Task: estimate the r²SCAN result for Ga2Si2O7 [#2].
Answer: elastic shear modulus 72 GPa and Young's modulus of elasticity 185 GPa

Task: estimate the r2SCAN+rVV10 result for Cs2K2OCl2 [#139].
Answer: heat of formation -1.9 eV atom⁻¹

Q: What does PBEsol give for orthorhombic Ni4Nb2O9 [#60]?
A: The largest local moment is 1.39 μ_B, the magnetisation μ0M is 0.00 T and the magnetic energy difference ΔE = E_other − EFM (lowest-energy other order) is -63 meV per magnetic atom.

Q: What does r²SCAN give for Pa15TiN16 [#229]?
A: The D_calc is 13.12 g cm⁻³, the energy relative to competing phases is 39 meV per atom, the cohesive energy (E_coh) is 7.24 eV atom⁻¹ and the N(EF) is 0.54 per eV per atom.

Task: estimate the a search for hops corrected in HSE06 (with a learned potential, which alone relaxed some or all structures) result for calcium-ferrite-type CaGa2O4 [Pnma].
Answer: HSE06 diffusion barrier for interstitial copper along the most favourable path 0.425 eV

Task: estimate the r2SCAN+rVV10 result for the Zr5N2 (311) surface [#15].
Answer: surface energy 2.3 J m-2

Task: estimate the r²SCAN result for Co21Ga2B6 [#225].
Answer: average volume per atom 10 A^3/atom

Q: What does HSE06 give for Lu2Te4O11 [#15]?
A: The theoretical direct band gap is 4.68 eV.

Q: What does r2SCAN+rVV10 give for the Hg8Cd3MoTe12 (01-1) surface [#1] (remark: perhaps lowered by a distortion)?
A: The surface energy is 0.3 J m-2.

Q: What does r2SCAN+rVV10 give for cubic CdIn2S4?
A: The net magnetization is 0.0 μB per atom.

Task: estimate the r2SCAN+rVV10 result for FeCo4Al [P3m1].
Answer: B0 192 GPa

Task: estimate the r²SCAN result for Ca12RhV7O32 [#1].
Answer: B0 86 GPa

Task: estimate the r²SCAN result for Zr2PdGa3 [#8].
Answer: average volume per atom 17 A^3/atom

Q: What does r2SCAN+rVV10 give for Bi2MnTe4 [#166]?
A: The sliding barrier ΔE_slide is 2.33 meV/Å^2 and the interlayer slip barrier (harder-to-shear interface if there are two) is 2.33 meV/Å^2.

Task: estimate the r2SCAN+rVV10 result for CuAlP2Se6 [#149].
Answer: sliding barrier ΔE_slide 1.36 meV/Å^2

Task: estimate the r²SCAN result for Zn3Al2S6 [#146].
Answer: hydrogenic donor binding energy 59.0 meV, donor Bohr radius 15.4 Å and static dielectric constant for point-charge screening 8.0

Task: estimate the r2SCAN+rVV10 result for CaMg(AsO4)F [#15].
Answer: D_calc 3.85 g cm⁻³, energy relative to competing phases -34 meV per atom and cohesive energy (E_coh) 5.20 eV atom⁻¹
Experimentally, it has a density of 3.7 g/cm³ (tilasite).

Task: estimate the a fit to the RPA's screening (on r2SCAN's bands) result for Ag2BeSnS4 [I-4].
Answer: screening parameter μ 1.27 Å⁻¹

Q: What does r²SCAN give for Ba2VS4 [#11]?
A: The D_calc is 3.87 g cm⁻³, the energy relative to competing phases is 18 meV per atom and the cohesive energy (E_coh) is 4.83 eV atom⁻¹.

Q: What does r²SCAN give for NbNi6Te2 [#119]?
A: The heat of formation is -0.1 eV atom⁻¹.

Task: estimate the r²SCAN result for the Zr2WSi2 (211) surface [#127].
Answer: surface energy 2.2 J m-2

Task: estimate the r²SCAN result for Al2CS [#122] (anion: C).
Answer: hydrolysis energy (forming CH4) -3.06 eV per H₂O

Task: estimate the r²SCAN result for K2TiTe3O12 [#166].
Answer: heat of formation -1.7 eV atom⁻¹

Task: estimate the HSE06+D3 result for LiInTe2 [#122].
Answer: average volume per atom 31 A^3/atom

Q: What does HSE06 give for Dy2S3 [#62] (remark: 4f levels left out)?
A: The theoretical direct band gap is 1.51 eV and the theoretical SOC-corrected band gap is 1.45 eV.
Measurements on it find a band gap of 1.77 eV (orthorhombic).

Task: estimate the r²SCAN result for Ba2Mg17 [#166].
Answer: heat of formation -0.1 eV atom⁻¹

Task: estimate the r²SCAN result for Cu6Al5 [Cmm2].
Answer: B0 132 GPa

Q: What does PBEsol give for TiTa3Nb2 [#65]?
A: The heat of formation is 0.0 eV atom⁻¹.

Task: estimate the r²SCAN result for DyTaC2 [#166].
Answer: heat of formation -0.7 eV atom⁻¹

Task: estimate the r²SCAN result for the Ba7SrPt8Te8O48 (0001) surface [#149] (remark: may be polar).
Answer: surface energy 1.8 J m-2

Q: What does r²SCAN give for hexagonal GeO2?
A: The r2SCAN-calculated ε_inf is 2.95.
When GeO2 (P42/mnm) is measured, the electronic permittivity is 4.1 (in the basal plane).

Q: What does HSE06 give for GdTa3O9 [#11]?
A: The theoretical band gap is 4.9 eV.